{"formula": "antimony phosphide", "sg": "Fm-3m, no. 225", "xc": "r²SCAN", "spin polarisation of the current, negative for the minority spin [%]": 0.00, "lowest plasma frequency of any direction [eV]": 5.69, "highest plasma frequency of any direction [eV]": 5.69, "resistivity times mean free path [10⁻¹⁶ Ω m²]": 15.2, "resistivity times mean free path, along the best axis [10⁻¹⁶ Ω m²]": 15.2, "resistivity times mean free path, along the worst axis [10⁻¹⁶ Ω m²]": 15.2}
{"formula": "Pd5Au2O8", "sg": "P4_12_12, no. 92", "xc": "PBEsol", "density [g/cm³]": 8.98, "energy above competing phases [meV/atom]": 60, "states at Fermi level [per eV per atom]": 0.20}
{"formula": "Ag3Au3Ta2Te8", "sg": "R3m", "case": "temperature: 300, bands: hse06, carriers: holes, doping: 19", "xc": "r²SCAN's bands fitted to HSE06's (with spin-orbit coupling)", "band gap of the bands used, in HSE06 with spin-orbit coupling [eV]": 1.69}
{"formula": "Re2OsC", "sg": "P63/mmc", "xc": "PBEsol", "bulk modulus [GPa]": 411}
{"formula": "Ba3ZnTe2S3", "sg": "P63/m", "xc": "r²SCAN+rVV10", "bulk modulus [GPa]": 29}
{"formula": "tristrontium aluminate", "sg": "R3c, no. 161", "xc": "HSE06", "computed band gap [eV]": 5.2, "measured": "Sr3Al2O6 (Pa-3): band gap 6.3 eV"}
{"formula": "TmAsS", "sg": "Pnma, no. 62", "xc": "r²SCAN", "formation energy [eV/atom]": -1.8}
{"formula": "In5Ta5O4(CN2)F20", "sg": "P4/nmm, no. 129", "xc": "HSE06", "remark": "without LO-TO splitting", "highest zone-center phonon [cm-1]": 2247}
{"formula": "HfTi4W3", "sg": "R-3m, no. 166", "xc": "r²SCAN", "remark": "the magnetic order is undecided", "magnetic moment [μB/atom]": 0.2}
{"formula": "ScAl3O6", "sg": "R3, no. 146", "case": "(01-12)-oriented surface", "xc": "r²SCAN", "surface energy [J/m2]": 1.7}
{"formula": "CdZnAs4", "sg": "F222", "xc": "HSE06", "computed least direct gap [eV]": 1.57, "computed band gap with spin-orbit coupling [eV]": 1.01, "density [g/cm³]": 5.62, "energy above competing phases [meV/atom]": 38}
{"formula": "CaVO3", "sg": "P2_1/c, no. 14", "xc": "r²SCAN+U", "shear modulus [GPa]": 106, "Young's modulus [GPa]": 269}
{"formula": "Co3Ge4Si3", "sg": "Im-3m, no. 229", "xc": "r²SCAN", "volume [Å³/atom]": 14}
{"formula": "BeGa2Se4", "sg": "I-4", "xc": "r²SCAN, static, by perturbation theory", "largest static d for like polarisations [pm/V]": 31.78, "powder-averaged static d [pm/V]": 23.26}
{"formula": "TlIn5P6", "sg": "P31m", "xc": "r²SCAN+rVV10", "density [g/cm³]": 5.18, "energy above competing phases [meV/atom]": 42, "cohesive energy [eV/atom]": 3.33}
{"formula": "SnO", "sg": "R-3", "xc": "r²SCAN", "volume [Å³/atom]": 22, "measured": "SnO (P4/nmm): volume 17.46 Å³/atom (diffraction)"}
{"formula": "oxygen difluoride", "sg": "Aea2, no. 41", "case": "(1 2 2)-oriented surface", "xc": "r²SCAN+rVV10", "surface energy [J/m2]": 0.1}
{"formula": "aluminum titanate", "sg": "P-1, no. 2", "case": "temperature: 300", "xc": "Boltzmann equation in the hybrid HSE06", "mean lattice thermal conductivity at 300 K by the Boltzmann equation in HSE06 [W/(m K)]": 13.13, "lattice thermal conductivity in HSE06 at 300 K in the worst direction [W/(m K)]": 12.1, "ratio of the best direction's lattice thermal conductivity to the worst's at 300 K by the Boltzmann equation in HSE06": 1.17, "mean width of the phonons, as a share of their frequency, at 300 K by the Boltzmann equation in HSE06 [%]": 1.22, "share of the lattice thermal conductivity that is tunnelling between modes at 300 K by the Boltzmann equation in HSE06 [%]": 5.30, "measured": "Al2TiO5 (orthorhombic, Cmcm): thermal conductivity 2 W/(m K) (ceramic, 293 K)"}
{"formula": "LuSe2", "sg": "Immm, no. 71", "xc": "r²SCAN, for the best-conducting or the mean polarisation", "energy of the lowest plasmon for the best-conducting or the mean polarisation [eV]": 2.85}
{"formula": "ScAl(BO3)2", "sg": "R-3, no. 148", "case": "temperature: 300, grain: 20", "xc": "r²SCAN", "lattice thermal conductivity along c at 300 K by the Boltzmann equation in r2SCAN [W/(m K)]": 18.85}
{"formula": "Lu3BiMo2O12", "sg": "P-1", "xc": "r²SCAN+U", "formation energy [eV/atom]": -2.8}
{"formula": "Re2AgB3", "sg": "P-3m1, no. 164", "case": "gap: HSE06", "xc": "Meep, on PBEsol", "mask's difference in best focus between two pitches [nm]": 6.0, "contrast of the mask's dense lines [%]": 95.1}
{"formula": "Gd2Ir3Zn", "sg": "R-3m, no. 166", "case": "(10-11)-oriented surface", "xc": "r²SCAN", "surface energy [J/m2]": 1.8}
{"formula": "galena (lead sulfide)", "case": "(2 1 0)-oriented surface", "xc": "r²SCAN+rVV10", "surface energy [J/m2]": 0.4}
{"formula": "NiCuSi", "sg": "P6_3/mmc, no. 194", "case": "(10-12)-oriented surface, spin-unpolarized", "xc": "r²SCAN", "work function [eV]": 4.9}
{"formula": "CrUTiO6", "sg": "P312, no. 149", "xc": "r²SCAN", "bulk modulus [GPa]": 214}
{"formula": "magnesium molybdate", "sg": "P-1, no. 2", "xc": "DD-r²SCANH with spin-orbit coupling", "excess of the least direct gap over the band gap by DD-r2SCANH [eV]": 0.09}
{"formula": "Ta2Nb2Re3", "sg": "I4/mmm, no. 139", "case": "(1 1 0)-oriented surface", "xc": "PBEsol", "surface energy [J/m2]": 3.2}
{"formula": "MgZnS2", "sg": "P-4m2", "case": "temperature: 300", "xc": "r²SCAN", "lattice thermal conductivity in its best direction at 300 K by the Boltzmann equation in r2SCAN [W/(m K)]": 18.83, "mean lattice thermal conductivity with one isotope of each element at 300 K by the Boltzmann equation in r2SCAN [W/(m K)]": 18.50, "share of the heat-carrying phonons' scattering that is by four-phonon collisions at 300 K by the Boltzmann equation in r2SCAN [%]": 9.3, "free path beyond which half of the heat is carried at 300 K by the Boltzmann equation in r2SCAN [nm]": 96.2, "lattice thermal conductivity along a at 300 K by the Boltzmann equation in r2SCAN [W/(m K)]": 18.83, "lattice thermal conductivity along b at 300 K by the Boltzmann equation in r2SCAN [W/(m K)]": 18.83}
{"formula": "HoCoSi", "sg": "Pnma", "case": "(101) surface", "xc": "r²SCAN", "surface energy [J/m2]": 1.3}
{"formula": "Ba2RuH6", "sg": "Fm-3m, no. 225", "xc": "r²SCAN with the gap of HSE06, with independent particles", "film's extinction coefficient k at 193 nm": 1.19, "film's refractive index n at 193 nm": 2.40}
{"formula": "AgFeGe2O6", "sg": "C2/c", "case": "temperature: 300", "xc": "HSE06", "remark": "without scattering by spins", "lattice thermal conductivity in its best direction at 300 K by the Boltzmann equation in HSE06 [W/(m K)]": 2.51, "mean lattice thermal conductivity with one isotope of each element at 300 K by the Boltzmann equation in HSE06 [W/(m K)]": 2.19, "lattice thermal conductivity along a at 300 K by the Boltzmann equation in HSE06 [W/(m K)]": 1.99, "lattice thermal conductivity along b at 300 K by the Boltzmann equation in HSE06 [W/(m K)]": 2.05, "lattice thermal conductivity along c at 300 K by the Boltzmann equation in HSE06 [W/(m K)]": 2.44}